Calculated properties

At the MS0 level, Cu4AlGaS6 (Cm) (remark: doubtful: it includes the strain energy of another functional's geometry) shows an E<sub>form</sub> of -0.56 eV per atom.
At the r²SCAN level, Mg2ZnS3 (P63/mcm) shows a wavenumber of the lowest-lying optical phonon at the Brillouin zone centre (negative if imaginary) of 87.61 cm-1, a Tr(κ<sub>L</sub>)/3 at 300 K of 4.709 W/(m K), a lattice thermal conductivity κ<sub>⊥</sub> (normal to c) at 300 K of 4.003 W/(m K), a lattice thermal conductivity parallel to c (300 K) of 6.123 W/(m K) and an average lattice thermal conductivity of the isotopically pure crystal at 300 K of 4.852 W/(m K).
According to PBEsol, CsScC2S6 (R-3) has a directional harmonic mean hole mass ⟨1/m<sub>h</sub>*⟩⁻¹ of 1.206 m_e, a G<sub>VRH</sub> of 8.62 GPa, a polycrystalline Young's modulus (Hill) of 23.16 GPa, an elastic stiffness constant C<sub>11</sub> of 43.94 GPa and an elastic stiffness constant C<sub>12</sub> of 14.54 GPa.
At the PBEsol level, AlZnIr<sub>2</sub> (Fm-3m, no. 225) shows a density of states within about 0.2 eV of the Fermi energy of 0.255 states/eV per atom, a Fermi-surface average of v<sub>F</sub> of 9.389 10⁵ m/s, a direction-averaged Drude plasma frequency of 6.881 eV and an orientationally averaged ρλ figure of merit of 10.62 10⁻¹⁶ Ω m².
At the EV93 level, strontiofluorite (strontium fluoride) shows a calculated energy gap of 7.67 eV.
At the revTPSS level, CuPt-ordered Ga2AsSb (R3m) shows a calculated energy gap of 0.00 eV. Measurements on GaAs0.5Sb0.5 (alloy, F-43m) find a band gap of 0.81 eV.
According to SevenNet-0 (machine-learned potential), ZnBa<sub>2</sub>O<sub>3</sub> (Immm, no. 71) has a mean atomic volume of 17.7 A^3/atom. Experimentally, ZnBa2O3 (C2/c) has a volume of 17.36 Å³/atom (diffraction).
According to r²SCAN, Mg2WPt3 (P4/mmm) has an E<sub>form</sub> of -0.64 eV per atom.
At the PET-OMat-S (machine-learned potential) level, RuNiZnGa (F-43m) shows a wavenumber of the lowest-lying optical phonon at the Brillouin zone centre (negative if imaginary) of 174.7 cm-1.
At the SG4 level, Pt<sub>2</sub>Hf<sub>2</sub>Se<sub>7</sub>Te (Pm, no. 6) shows a density of states within about 0.4 eV of the Fermi energy of 0.214 states/eV per atom.
According to PBEsol+DMFT, cobalt distannide (I4/mcm, no. 140) has a maximum dynamically screened moment of a d shell in the paramagnetic state of 0.172 Bohr magnetons, a largest instantaneous d-electron local moment of 1.393 Bohr magnetons and a quasiparticle mass enhancement factor m*/m<sub>b</sub> of 1.359.
At the LDA level, NbOsP (F-43m) shows a mean atomic volume of 16.3 A^3/atom.